According to PBEsol, CoAu2CuSn4 (space group P2/m) has a volume of 19.5 Å³/atom.
At the PBE level, Li2MnCoP2 (space group P-4m2) shows a formation energy of -0.69 eV/atom.
According to PBEsol, NiCu8Sb3 (space group I-4m2) (-1% strain applied along the [001] axis) has a mean transverse strain of 0.384 %.
At the PBEsol level, Cd3MgZn2O6 (space group P31m) shows a volume of 13.8 Å³/atom.
At the MACE-MPA-0+D3(BJ) (machine-learned potential) level, ordered ZrGe0.5Si0.5O4 (space group I-4) (-2.4% strain applied along the [110] axis) shows a volume of 10.3 Å³/atom.
At the PET-OMat-S (machine-learned potential) level, KGaBr3 (space group R3c) shows a lowest optical phonon at the zone centre (negative if imaginary) of -116.8 cm⁻¹.
According to AM05, ScVGaAs (space group Pmn21) (at 8 GPa) has a computed band gap of 0.00 eV.
According to PBEsol, aluminum oxide (space group R3m) (+2.4% strain applied along the [0001] axis) (remark: without LO-TO splitting) has a highest zone-center phonon of 871 cm-1. When unstrained Al2O3 (corundum, R-3c) is measured, the highest zone-centre phonon is 751 cm⁻¹ (ceramic, Raman backscattering).
According to vdW-DF2, Pt (space group Fm-3m) has a bulk modulus of 156 GPa. When it is measured, the bulk modulus is 278 GPa (compressibility).
According to PET-OMat-S (machine-learned potential), PdReS4 (space group Imma) has a shear modulus (Hill average) of 21.34 GPa, a Young's modulus (Hill average) of 54.03 GPa, a Poisson's ratio (Hill average) of 0.266, a longitudinal speed of sound in a polycrystal of 3.384 km/s, a transverse speed of sound in a polycrystal of 1.911 km/s and an elastic Debye temperature of 233.4 K.
At the optB88-vdW level, WSTe (space group R3m) shows a volume of 22.2 Å³/atom.
At the MACE-MPA-0+D3(BJ) (machine-learned potential) level, ordered AlIn0.5Ga0.5O3 (space group P-6m2) shows a lowest optical phonon at the zone centre (negative if imaginary) of -213.8 cm⁻¹.